First-principles data

crystal; symmetry; case; functional; remark; result; experiment
Sr2NbTiO6; P4/mmm; -; PW91; -; density of electronic states g(E) within roughly 0.2 eV on either side of the Fermi level 0.204 states/eV per atom; -
PbHfO₃; P4mm; -; LDA; -; mean atomic volume 14 Å³/atom; PbHfO3 (Pbam): volume 14.12 Å³/atom (diffraction)
Ge₂STe; Cm; +2.4% [100] uniaxial strain, lateral dimensions fixed; rev-vdW-DF2; -; CBM effective mass 0.18 m_0; -
Ca₂ZrSnO₆; Pmm2; -; PBE; doubtful; directionally averaged hole effective mass (harmonic mean) 1.701 m_0; -
NaLaFeTaO6; F-43m; -; r2SCAN; -; net spin moment 0.5 μB/atom; -
HfZr₅Ti₄Si₆; Amm2; ε_biax = +2% in the (001) plane; PET-OMAD-S (machine-learned potential); -; mean atomic volume 17 Å³/atom; -
Ta₂Mo₂Co₁₁Ni; Amm2; under biaxial strain of -2.25% in the (001) plane, other dimensions fixed; PBEsol; -; calculated energy band gap 0.0 eV; -
W2MoSi6; C222; +1% uniaxial strain along [001]; PBE; -; "longest Mo bond length in the first coordination shell 2.687 angstrom; mean transverse normal strain -0.270 %"; -
ZrMoC2; P4/mmm; -0.75% biaxial strain in the (001) plane; r2SCAN; -; "density of electronic states g(E) within roughly 0.2 eV on either side of the Fermi level 0.406 states/eV per atom; average band velocity magnitude at EF 6.547 10⁵ m/s; mean in-plane normal stress in the tension-positive convention -5.105 GPa"; -
PbGeCSi; P3m1; -; LDA; -; bulk elastic modulus 69 GPa; -
Sn₆C₅Ge; P3m1; -; MACE-MPA-0 (machine-learned potential); doubtful: it includes the strain energy of another functional's geometry; enthalpy of formation 0.7 eV/atom; -
Heusler Ni₂MnIn; -; ε_biax = -2.4% in the (001) plane; PBEsol; -; net spin moment 1.1 μB/atom; unstrained Ni2MnIn (Fm-3m): saturation moment per atom 1.085 μB (low-temperature magnetization)
LaFePtGe₂; I-4m2; ε_biax = +1.5% in the (001) plane; PBE; -; mean atomic volume 19 Å³/atom; -
Pb₄Ge₃Sn; R3m; -; SCAN; doubtful: it includes the strain energy of another functional's geometry; enthalpy of formation 0.2 eV/atom; -
WCrCuAl₅; P4/mmm; -; SevenNet-l3i5 (machine-learned potential); without LO-TO splitting; highest-frequency Γ mode without LO–TO splitting 358 cm-1; -
tetragonal Ruddlesden-Popper Sr₃Hf₂O₇; -; -; r2SCAN; -; calculated lowest direct bandgap 4.440 eV; -